## RuPdSi (space group F-43m)
r²SCAN results
resistivity ρ at 300 K: 8.7 μΩ·cm

## Ti3ZnN (space group P63/mmc)
r²SCAN results
resistivity ρ at 300 K: 23.8 μΩ·cm

## Ba (space group Im-3m), +1.5% biaxial strain in the (001) plane
r²SCAN results
resistivity ρ at 300 K: 25.4 μΩ·cm
measured: unstrained Ba (Im-3m): resistivity = 36 μΩ cm (293 K, electrical conductivity)

## AlTi2N (space group P6_3/mmc)
GGA-PBEsol results
resistivity ρ at 300 K: 18.0 μΩ·cm
measured: resistivity = 39 μΩ cm (295 K)

## AuCu3N (space group Pm-3m)
GGA-PBEsol results
resistivity ρ at 300 K: 12.1 μΩ·cm

## SnPt2Ca2 (space group Immm)
GGA-PBEsol results
resistivity ρ at 300 K: 22.2 μΩ·cm

## BaPt2Zn4 (space group I4/mmm)
r²SCAN results
resistivity ρ at 300 K: 29.5 μΩ·cm

## GaPt2Sc (space group I4/mmm)
GGA-PBEsol results
resistivity ρ at 300 K: 35.5 μΩ·cm